Calculated properties

Task: estimate the DFT (LDA) result for GeSbZr (space group P4/nmm) (uniaxial [001] strain of +2%, laterally clamped).
Answer: density of states N(E) averaged over approximately EF ± 0.2 eV 0.356 states/eV per atom, E(ε) − E(0) 5.571 meV atom⁻¹ and stress along the uniaxial loading direction (positive for tension) 4.214 GPa

Task: estimate the rev-vdW-DF2 result for CrSi2 (space group Fddd).
Answer: V/N 11.8 Å3/atom
As measured, CrSi2 (P6422) has a volume of 12.02 Å³/atom (diffraction).

Task: estimate the GW (G0W0@r2SCAN) result for ordered In0.6Al0.4As (space group R3m).
Answer: computed VBM–CBM gap 1.09 eV

Q: What does hybrid DFT (HSE06) give for AlCoMoRh5 (space group Pmmm)?
A: The computed VBM–CBM gap is 0.00 eV.

Q: What does MACE-MPA-0 (machine-learned potential) give for Au3BMg (space group Pm-3m)?
A: The lowest Γ-point phonon frequency excluding acoustic modes (imaginary reported as negative) is -43.97 cm^-1.

Task: estimate the DFT (r2SCAN) result for fluorite-type F2Mg.
Answer: energy difference ΔE vs. the rutile-type polymorph 160.5 meV atom⁻¹

Q: What does hybrid DFT (HSE06) give for CaNiRhSn2 (space group I-4m2)?
A: The formation enthalpy is -0.51 eV per atom.

Task: estimate the WC result for AuInTi (space group F-43m) (under biaxial strain of +3% in the (001) plane, other dimensions fixed).
Answer: E(ε) − E(0) 27.54 meV atom⁻¹ and ⟨σ∥⟩ (tension positive) 6.617 GPa

Task: estimate the DD-r2SCANH result for BaI6K2Sn (space group R3).
Answer: computed VBM–CBM gap 4.54 eV

Q: What does DFT (r2SCAN) give for LaNiSiN (space group P4/nmm)?
A: The a-axis length is 3.826 angstrom, the lattice constant c is 8.320 angstrom, the ρ is 6.536 g cm⁻³ and the nearest-neighbor distance averaged over all atoms is 2.077 angstrom.

Q: What does DFT-PBEsol give for BiNbO4 (space group C2/c) (+1% (001) biaxial strain)?
A: The lowest Γ-point phonon frequency excluding acoustic modes (imaginary reported as negative) is 70.93 cm^-1.

Task: estimate the PET-OMAD-S (machine-learned potential) result for AlB2-type B2Sc (space group P6/mmm).
Answer: c44 169.7 GPa, Hill-averaged Poisson ratio 0.120, aggregate compressional wave velocity VP 10.58 km/s, transverse elastic wave velocity in the polycrystal 6.951 km/s and θD from elastic constants 1058 K
When it is measured, the Debye temperature is 1020 K (AlB2 type).

Q: What does DFT (r2SCAN) give for In3NSb2 (space group I-4m2)?
A: The density of states N(E) averaged over approximately EF ± 0.2 eV is 0.205 states/eV per atom.

Task: estimate the DFT-PBEsol result for GaAu2Sb (space group R-3m).
Answer: lowest Γ-point phonon frequency excluding acoustic modes (imaginary reported as negative) 72.69 cm^-1

Q: What does MACE-MPA-0 (machine-learned potential) give for CaGaTiZn (space group F-43m)?
A: The lowest Γ-point phonon frequency excluding acoustic modes (imaginary reported as negative) is 96.31 cm^-1.

Task: estimate the DFT (r2SCAN) result for AsB5N4 (space group I-4) (remark: without LO-TO splitting).
Answer: ω_max(Γ) 1035 cm^-1